First-principles data

We ran GW (G0W0 from HSE06) on AlPbO3 (P-31m) and found that its calculated energy gap is 1.66 eV.
We ran DFT-HSE06 on NbTiGe (I4/mmm) (lattice parameters set to HfTiGe values) and found that its calculated energy gap is 0.00 eV.
When HgHBr (P1) is calculated with DFT (LDA), the calculated energy gap is 1.69 eV.
When HgSnSeTe (P3m1) (on the lattice of HgZnSeTe) is calculated with DFT-PBEsol, the calculated energy gap is 0.00 eV.
When LaIr2B2C (I4/mmm) is calculated with HISS, the calculated energy gap is 0.00 eV.
We ran r2SCAN+D3(BJ) on Sb2Se2Te (R3m) (-1.2% axial strain in the [1-100] direction) and found that its calculated energy gap is 0.53 eV.
When Sr3PbTe4 (Pmmm) is calculated with r2SCAN0, the calculated energy gap is 3.20 eV.
In the lab, BiO2 (C2/c) shows a band gap of 2.0 eV (powder). We ran DFT-PBEsol on BiO2 (C2/c) and found that its calculated energy gap is 1.18 eV.
When Zr2CuAl2 (P4/mbm) is calculated with r2SCAN+rVV10, the calculated energy gap is 0.00 eV.
When CaSbO2Cl (P21/m) (-1% biaxial strain in the (001) plane) is calculated with evGW@r2SCAN, the calculated energy gap is 5.59 eV.
We ran HSE06+D3(BJ) on Te2O3F2 (P-1) (+1% (001) biaxial strain) and found that its calculated energy gap is 4.79 eV.
When Sr4S3Se (P4/mmm) (at 0.5 GPa) is calculated with PBE0-1/3, the calculated energy gap is 4.50 eV.
We ran DFT-PBEsol on RuPd2NiGe2 (P-4m2) and found that its calculated energy gap is 0.00 eV.
We ran DFT-r2SCAN on Sr2Cd4AlInSi2 (C2) (at 1.5 GPa) and found that its calculated energy gap is 0.00 eV.
We ran HSE06+D3(BJ) on Hf2Se4BrCl3 (P1) and found that its calculated energy gap is 2.19 eV.
When CaZn3Se4 (P-43m) is calculated with DFT-HSE06, the calculated energy gap is 2.38 eV.